Simulation summary

Calculations on Ag_Mn (next to 4 Fe and 4 Mn) in Mn3Fe3Co2 (space group P-4m2) (1 in 12) with SevenNet-l3i5 (machine-learned potential) yield a substitutional energy of 1.72 eV. With WC, we obtain for CsK (space group Pm-3m) (remark: doubtful: the pseudopotential, basis or grid may have caused an error) a near-Fermi-level density of states (DOS, window half-width ≈ 0.4 eV) of 0.714 states/eV per atom and a ΔH_mix from the Im-3m end members Cs and K of -20.28 meV/atom. Calculations on the MgCdZnO3 (11-20) surface (space group P3m1) (5.0 Å film) with HSE06@PBE yield a VBM depth below vacuum of 6.86 eV. Calculations on neutral H_i in Hf3ZrS8 (space group P-3m1) (36-atom cell) with rVV10 yield a largest displacement magnitude among host-lattice atoms of 0.130 Å. With PBE, we obtain for neutral V_B (next to 3 N and 1 P) in B2NP (space group R3m) (28-atom cell, from the pure elements) an E_form of 0.61 eV. Calculations on Se_Br in a sheet of Sc2F3Br3 (1 in 12) with HSE03 (remark: doubtful) yield a VBM depth below vacuum of 6.42 eV. With LDA, we obtain for ZrTiSi2 (space group Pmn21) a near-Fermi-level density of states (DOS, window half-width ≈ 0.2 eV) of 0.296 states/eV per atom. With PBEsol, we obtain for the B4 zinc oxide (10-10) surface (11.4 Å film) a VBM depth below vacuum of 5.95 eV. Experimentally, it has an ionisation energy of 8 eV ((10-10) face). Calculations on GeBi2Te4 (space group R3m) with r2SCAN yield a reciprocal of the direction-averaged inverse hole effective mass of 0.384 mₑ. Calculations on HfZr2Ti2N5 (space group C2/m) with MACE-MPA-0 (machine-learned potential) yield a bulk modulus K of 257 GPa. With PW91, we obtain for HfTaNbC3 (space group I4mm) a theoretical Eg of 0.00 eV. Calculations on the bismuth sulfoiodide (010) surface (space group Pnma) (6.2 Å film) with PBEsol yield a surface energy per unit area of 0.48 J m⁻².